When A15 V3Sb [Pm-3n] is calculated with HSE06 hybrid DFT, the volume is 14.5 A^3/atom. In experiments on it, the volume is 15.07 Å³/atom (diffraction).
When AuAg [Pmma] is calculated with r2SCAN meta-GGA, the e-ph coupling constant is 0.181 and the mean free path of electrons at 300 K is 33.89 nm.
When Nb4Se3S [P-6m2] is calculated with HSE12s+SOC (remark: doubtful: the average over energy may be far from the value at the Fermi level itself, and can even change the other way), the mean density of states in a window of roughly ±0.2 eV centred on EF is 0.419 states/eV per atom.
We ran HSE06 hybrid DFT on Cd2Sn2SeTe3 [R3m, no. 160] (remark: doubtful: it includes the strain energy of another functional's geometry) and found that its ΔEf is -0.37 eV/atom.
When LiBiOSe [P4/nmm, no. 129] is calculated with r2SCANh, the calculated smallest direct gap is 2.302 eV.
We ran DFT (PBEsol) on InGaPAs [Pm] and found that its volume is 23.9 A^3/atom.
We ran r2SCAN+rVV10 on Ga3BiSeTe5 [Cm] (remark: doubtful: the gap is so narrow that the bands may be inverted) and found that its electron effective mass is 0.36 m₀.
We ran PBEsol+D3(BJ) on InAlPSb [Pmm2, no. 25] (under biaxial strain of -3% in the (001) plane) and found that its volume is 25.5 A^3/atom.